Computed values

## MoSeTe [P3m1]
PBE+D3(BJ) results
D_calc: 7.662 g/cm^3
avg. NN distance r_NN: 2.611 Å
cell parameter a: 3.385 Å
c lattice constant: 26.43 Å

## TaZr3Si2Ge2 [Pm]
PBE results
D_calc: 7.696 g/cm^3
avg. NN distance r_NN: 2.631 Å
cell parameter a: 5.301 Å
length of lattice vector b: 3.853 Å
c lattice constant: 6.932 Å
angle between the a and c axes of the conventional cell: 90.79 degrees

## Ga7InN8 [Cmmm]
r2SCAN results
D_calc: 7.519 g/cm^3
avg. NN distance r_NN: 2.081 Å
cell parameter a: 6.072 Å
length of lattice vector b: 17.18 Å
c lattice constant: 3.028 Å
average distance from the Ga site to its 6 nearest neighbors: 2.133 Å

## SrVAs2 [I4/mmm]
PBEsol results
D_calc: 5.734 g/cm^3
avg. NN distance r_NN: 2.705 Å
cell parameter a: 3.803 Å
c lattice constant: 23.10 Å
first-shell ⟨d⟩ at the As site: 2.803 Å

## CsCl-type TiRu
r2SCAN results
D_calc: 8.548 g/cm^3
avg. NN distance r_NN: 2.659 Å
cell parameter a: 3.070 Å
average distance from the Ti site to its 8 nearest neighbors: 2.659 Å
experiment: a = 3.06 Å

## SnCdSi2O6 [C2/c]
r2SCAN results
D_calc: 4.951 g/cm^3
avg. NN distance r_NN: 1.749 Å
cell parameter a: 10.66 Å
length of lattice vector b: 9.178 Å
c lattice constant: 5.440 Å
angle between the a and c axes of the conventional cell: 105.0 degrees

## BaO2 (barium peroxide) [Pnma]
r2SCAN results
D_calc: 5.625 g/cm^3
avg. NN distance r_NN: 1.813 Å
cell parameter a: 8.601 Å
length of lattice vector b: 5.366 Å
c lattice constant: 4.331 Å
experiment: BaO2 (tetragonal, I4/mmm): density 5.43 g/cm³

## ordered MoS1.5Se0.5 [P-3m1], P-3m1-ordered, unlike-pair fraction 20%
PBE+D3(BJ) results
D_calc: 5.691 g/cm^3
avg. NN distance r_NN: 2.421 Å
cell parameter a: 3.179 Å
c lattice constant: 24.47 Å

## Ag3Cu2NiAl2 [Amm2]
PBEsol results
D_calc: 8.363 g/cm^3
avg. NN distance r_NN: 2.600 Å
cell parameter a: 4.363 Å
length of lattice vector b: 5.400 Å
c lattice constant: 9.495 Å
average distance from the Al site to its 12 nearest neighbors: 2.706 Å

## YAlO3 (yttrium orthoaluminate) [R-3c], under 4 GPa pressure
r2SCAN results
D_calc: 5.491 g/cm^3
avg. NN distance r_NN: 1.948 Å
minimum distance from Al to any other atom: 1.876 Å
experiment: YAlO3 (perovskite, Pnma) at ambient pressure: density 5.35 g/cm³ (from unit-cell volume)

## Ge2InSb3Te4Se4 [Cm]
PBEsol results
D_calc: 6.124 g/cm^3
avg. NN distance r_NN: 2.735 Å
cell parameter a: 12.76 Å
length of lattice vector b: 5.732 Å
c lattice constant: 12.01 Å
angle between the a and c axes of the conventional cell: 116.3 degrees

## Mn3Ru3Ge2 [Amm2]
PBE results
D_calc: 9.501 g/cm^3
avg. NN distance r_NN: 2.567 Å
cell parameter a: 4.318 Å
length of lattice vector b: 5.484 Å
c lattice constant: 9.053 Å
average distance from the Ru site to its 12 nearest neighbors: 2.673 Å

## ordered Al0.5Ga0.5P [P-4m2]
LDA results
D_calc: 3.320 g/cm^3
avg. NN distance r_NN: 2.343 Å
cell parameter a: 3.830 Å
c lattice constant: 5.411 Å
average distance from the P site to its 4 nearest neighbors: 2.344 Å

## ordered Mg0.5Cd0.25Zn0.25O [P4mm]
rev-vdW-DF2 results
D_calc: 5.082 g/cm^3
avg. NN distance r_NN: 2.049 Å
cell parameter a: 3.921 Å
c lattice constant: 6.171 Å
average distance from the Zn site to its 4 nearest neighbors: 1.983 Å

## AlOI [Pmmn]
PBE+D3(BJ) results
D_calc: 4.937 g/cm^3
avg. NN distance r_NN: 2.156 Å
cell parameter a: 3.503 Å
length of lattice vector b: 3.648 Å
c lattice constant: 8.943 Å
average distance from the I site to its 2 nearest neighbors: 2.689 Å

## CuZn5O6 [P3m1]
PBE results
D_calc: 5.469 g/cm^3
avg. NN distance r_NN: 1.992 Å
cell parameter a: 3.276 Å
c lattice constant: 15.89 Å
average distance from the Cu site to its 4 nearest neighbors: 1.993 Å

## CdAg [Pm-3m]
PBEsol results
D_calc: 10.07 g/cm^3
avg. NN distance r_NN: 2.868 Å
cell parameter a: 3.311 Å
average distance from the Cd site to its 8 nearest neighbors: 2.868 Å
experiment: a = 3.332 Å (cP2, 293 K)

## CuIn [R-3m]
PBEsol results
D_calc: 8.537 g/cm^3
avg. NN distance r_NN: 2.752 Å
cell parameter a: 3.093 Å
c lattice constant: 12.56 Å
average distance from the Cu site to its 6 nearest neighbors: 2.752 Å

## Ta5VN3 [Cm]
r2SCAN results
D_calc: 14.28 g/cm^3
avg. NN distance r_NN: 2.101 Å
cell parameter a: 5.213 Å
length of lattice vector b: 9.109 Å
c lattice constant: 4.889 Å
angle between the a and c axes of the conventional cell: 91.36 degrees

## SnN [Fm-3m]
PBEsol results
D_calc: 7.795 g/cm^3
avg. NN distance r_NN: 2.418 Å
cell parameter a: 4.836 Å
average distance from the Sn site to its 6 nearest neighbors: 2.418 Å

## TiSeTe [P-3m1]
PBE+D3(BJ) results
D_calc: 5.958 g/cm^3
avg. NN distance r_NN: 2.624 Å
cell parameter a: 3.567 Å
c lattice constant: 12.87 Å
average distance from the Ti site to its 6 nearest neighbors: 2.667 Å
experiment: TiSeTe (CdI2 type, P-3m1): density 5.79 g/cm³ (X-ray diffraction)

## V6SiAs [Pm-3], -1.5% [001] uniaxial strain
r2SCAN results
D_calc: 6.588 g/cm^3
avg. NN distance r_NN: 2.375 Å
shortest bond length from Si to its first coordination sphere: 2.591 Å
maximum first-shell bond length around silicon: 2.623 Å
mean transverse strain ε_trans: 0.410 %

## ZrTi2VSi4 [Pmm2]
PBEsol results
D_calc: 4.838 g/cm^3
avg. NN distance r_NN: 2.560 Å
cell parameter a: 3.588 Å
length of lattice vector b: 7.352 Å
c lattice constant: 4.557 Å
average distance from the Zr site to its 12 nearest neighbors: 2.840 Å

## rocksalt cadmium oxide
PBE results
remark: doubtful
D_calc: 7.796 g/cm^3
experiment: density 8.15 g/cm³ (rock-salt)

## MgCdAl4O8 [F-43m]
PBE results
D_calc: 4.277 g/cm^3
avg. NN distance r_NN: 1.960 Å
cell parameter a: 8.333 Å
average distance from the Al site to its 6 nearest neighbors: 1.951 Å

## PdSn [Pm-3m]
PBEsol results
D_calc: 10.28 g/cm^3
avg. NN distance r_NN: 2.869 Å
cell parameter a: 3.313 Å
minimum distance from Pd to any other atom: 2.869 Å

## InBNAs [P-6m2]
PBE+D3(BJ) results
D_calc: 4.904 g/cm^3
avg. NN distance r_NN: 2.011 Å
cell parameter a: 3.483 Å
c lattice constant: 6.914 Å
average distance from the In site to its 3 nearest neighbors: 2.011 Å

## TiMoRuCo [Pmmm]
PBEsol results
D_calc: 9.356 g/cm^3
avg. NN distance r_NN: 2.625 Å
cell parameter a: 3.459 Å
length of lattice vector b: 3.948 Å
c lattice constant: 3.948 Å
average distance from the Ti site to its 12 nearest neighbors: 2.680 Å

## cubic perovskite NiAgF3 [Pm-3m]
PBEsol results
remark: doubtful
D_calc: 6.298 g/cm^3
avg. NN distance r_NN: 2.107 Å
cell parameter a: 3.892 Å
average distance from the Ag site to its 12 nearest neighbors: 2.752 Å
experiment: a = 3.936 Å (cubic perovskite)

## cubic barium titanate, under biaxial strain of +1% in the (001) plane
PBE results
D_calc: 5.854 g/cm^3
avg. NN distance r_NN: 2.184 Å
shortest bond length from O to its first coordination sphere: 1.999 Å
maximum first-shell bond length around oxygen: 2.034 Å
relative change in the (001) interplanar spacing: -0.705 %
experiment: unstrained BaTiO3 (cubic, Pm-3m): density 6.02 g/cm³

## LaTiY2O6 [P3m1]
PBE results
D_calc: 5.667 g/cm^3
avg. NN distance r_NN: 2.242 Å
cell parameter a: 3.687 Å
c lattice constant: 11.47 Å
average distance from the Ti site to its 4 nearest neighbors: 2.127 Å

## Cd2SO4 [P2/c]
PBE results
D_calc: 4.272 g/cm^3
avg. NN distance r_NN: 1.740 Å
cell parameter a: 6.247 Å
length of lattice vector b: 4.630 Å
c lattice constant: 8.645 Å
angle between the a and c axes of the conventional cell: 93.81 degrees